Pt3Ga3Sn4 (space group Im-3m, No. 229) by r²SCAN → top edge of the filled d states -2.74 eV
Fe2Co2Ge (space group R-3m, No. 166), double counting: fixed, kelvin: 600 by PBEsol+DMFT at 600 K with a fixed double counting → magnetic ions' share of the states at the poorer edge of the gap by DMFT, taken as 0 if there is no gap or a wide band sets it 0.0 %
Ni3Pd3Te4 (space group Cm, No. 8) by r²SCAN → net magnetic moment 0.00 μB/atom
KAuBi (space group P6_3/mmc, No. 194) by r²SCAN → net magnetic moment 0.13 μB/atom
MnFeF5 (space group C2/m, No. 12) by r2SCAN+U → density 3.31 g/cm³, energy above competing phases 45 meV/atom
Sr7Ni2O12 (space group R32, No. 155) by r2SCAN+U → density 5.06 g/cm³, energy above competing phases 115 meV/atom, states at Fermi level 0.25 per eV per atom
MnFeCo4Si2 (space group P4/mmm, No. 123) by r²SCAN → density 7.65 g/cm³, energy above competing phases -13 meV/atom, cohesive energy 4.99 eV/atom, states at Fermi level 0.18 per eV per atom
Li2MgSiS4 (space group Pmn2_1, No. 31) by r2SCAN+rVV10 → calculated band gap 3.76 eV
thortveitite-type Cd2V2O7 by r2SCAN+rVV10 → density 4.78 g/cm³, energy above competing phases 6 meV/atom, cohesive energy 5.15 eV/atom
PaOCl3 (space group P42/mnm) by r2SCAN+rVV10 → net magnetic moment 0.00 μB/atom
InOCl (space group P2_13, No. 198) by HSEsol → calculated band gap 2.85 eV
Sc(OH)2Br (space group P4_22_12, No. 94) by r2SCAN+rVV10 → volume 12.9 Å³/atom
NbON (space group P2_1/c, No. 14) by HSE06 → volume 12.9 Å³/atom
Zr6GeSb2 (space group P-62m, No. 189), species: H2, start: crystal by PBE → energy given off on taking up H2 1.33 eV per molecule, mass that the first step takes up as H2 0.49 %
GdTiAsO6 (space group P312, No. 149) by r2SCAN+U (remark: the magnetic order is undecided) → largest atomic moment 6.88 μB, magnetisation 0.76 T, lead of parallel spins over the best other order 0.0 meV per magnetic atom
Li2CuAl3 (space group P6_3/mmc, No. 194) by PBE → net magnetic moment 0.00 μB/atom
Nb3IrB3 (space group Cmcm, No. 63) by PBE → volume 12.0 Å³/atom
Li2PtSn (space group F-43m, No. 216) by r2SCAN+rVV10 → calculated band gap 0.00 eV
Zr2Pd2GaSb (space group R3m, No. 160) by r²SCAN → volume 20.5 Å³/atom
Cs3ZrAs2 (space group Ibam, No. 72) by r2SCAN+rVV10 → formation energy -0.72 eV/atom
ErIrSi3 (space group I4mm, No. 107) by PBE → formation energy -0.76 eV/atom
Ca4CrSe5 (space group C2/m) by r2SCAN+rVV10 → net magnetic moment 0.00 μB/atom
Cs2NaTiF6 (space group Fm-3m) by r²SCAN → volume 16.8 Å³/atom; vs expt.: Cs2NaTiF6 (P-3m1): volume 17.47 Å³/atom (diffraction)
Zn2BeMoN4 (space group Pc, No. 7) by r2SCAN+rVV10 → net magnetic moment 0.00 μB/atom